Ba2AgCu (P4/mmm) / HSE (remark: doubtful: it includes the strain energy of another functional's geometry) / E_f: -0.08 eV atom⁻¹
VNb₂N₃ (Cm, monoclinic) / GGA-PBEsol / E_f: -1.30 eV atom⁻¹
Bi₄SeTe₅ (C2/m, monoclinic) / r²SCAN+SOC (remark: doubtful: it includes the strain energy of another functional's geometry) / E_f: -0.14 eV atom⁻¹
TiSi₂O₆ (P-31m, trigonal) / WC / E_f: -2.89 eV atom⁻¹
AuInTe₂ (R3m, rhombohedral) / r²SCAN / E_f: -0.27 eV atom⁻¹
Pt2B (P63/mmc) / GGA-PBEsol / E_f: -0.20 eV atom⁻¹
YRuAl (P-6m2, hexagonal) / GGA-PBEsol / E_f: -0.39 eV atom⁻¹
Ag₃In (I4/mmm, tetragonal) / HSE / E_f: -0.07 eV atom⁻¹
MgIr₂In (Fm-3m, cubic) / LDA / E_f: -0.27 eV atom⁻¹
Cu2InAlS3Se (P1) / r²SCAN / E_f: -0.77 eV atom⁻¹
ReFeNi (P3m1) / HSE (remark: not the ground state; doubtful) / E_f: 0.16 eV atom⁻¹
Ga₂Al₃ (R-3m, rhombohedral) / HSE (remark: doubtful: it includes the strain energy of another functional's geometry) / E_f: 0.05 eV atom⁻¹
Cs5F4Br (C2/m) / PET-MAD-S 1.6 (machine-learned potential) / E_f: -2.69 eV atom⁻¹
AgGa₃ (P4/mmm, tetragonal) / rSCAN (remark: doubtful: it includes the strain energy of another functional's geometry) / E_f: 0.11 eV atom⁻¹
LaLu₃Te₄F₄ (Imm2, orthorhombic) / GGA-PBEsol / E_f: -2.47 eV atom⁻¹
NbCo₂Cu (P4/mmm, tetragonal) / r²SCAN / E_f: 0.04 eV atom⁻¹
CaGeI₄ (C2/m, monoclinic) / r²SCAN+rVV10 / E_f: -1.34 eV atom⁻¹
Mo3PtGeSi3 (P4mm) / PET-MAD-S 1.6 (machine-learned potential) / E_f: -0.15 eV atom⁻¹
ZrPd₂P₂ (P-3m1, trigonal) / r²SCAN / E_f: -0.91 eV atom⁻¹
RbLi2As (Fm-3m) / PET-MAD-S 1.6 (machine-learned potential) / E_f: -0.48 eV atom⁻¹
Mg₄Te₃O (P-43m, cubic) / HSE / E_f: -1.26 eV atom⁻¹
CsTlK₂I₄ (P2/m, monoclinic) / MS-PBEl / E_f: -1.38 eV atom⁻¹
SrPbO₃ (R-3, rhombohedral) / r²SCAN+rVV10 / E_f: -1.97 eV atom⁻¹ [expt.: SrPbO3 (Pnma): formation enthalpy = -949.4 kJ/mol (powder, 298.15 K, isoperibol solution calorimetry in 6M HCl)]
TiMo₂Al₉ (Fmmm, orthorhombic) / r²SCAN+rVV10 / E_f: -0.38 eV atom⁻¹
Zr₂TaC₂N (I4/mmm, tetragonal) / HSE / E_f: -1.08 eV atom⁻¹
CaZr₂Pd₂ (I4/mmm, tetragonal) / LDA / E_f: -0.42 eV atom⁻¹
MnBeGeSiAs4 (I-4) / GGA-PBEsol / E_f: -0.01 eV atom⁻¹
Sr₂AgAu₃Al₆ (P-6m2, hexagonal) / MS-PBEl / E_f: -0.54 eV atom⁻¹
Mg₂Pd₂Al (Immm, orthorhombic) / HSE (remark: doubtful: it includes the strain energy of another functional's geometry) / E_f: -0.77 eV atom⁻¹
AuIn2 (I4/mcm) / PET-OMat-S (machine-learned potential) (remark: doubtful: it relaxed to a cell whose proportions differ from the given one's by over 8%) / E_f: -0.17 eV atom⁻¹ [expt.: AuIn2 (Fm-3m): formation enthalpy = -18 kcal/mol, or -0.26 eV/atom (298.15 K)]
Ge6MoWCo4 (I4/mmm) / HSE / E_f: 0.35 eV atom⁻¹
ScHfSb (P4/nmm, tetragonal) / GGA-PBEsol / E_f: -0.72 eV atom⁻¹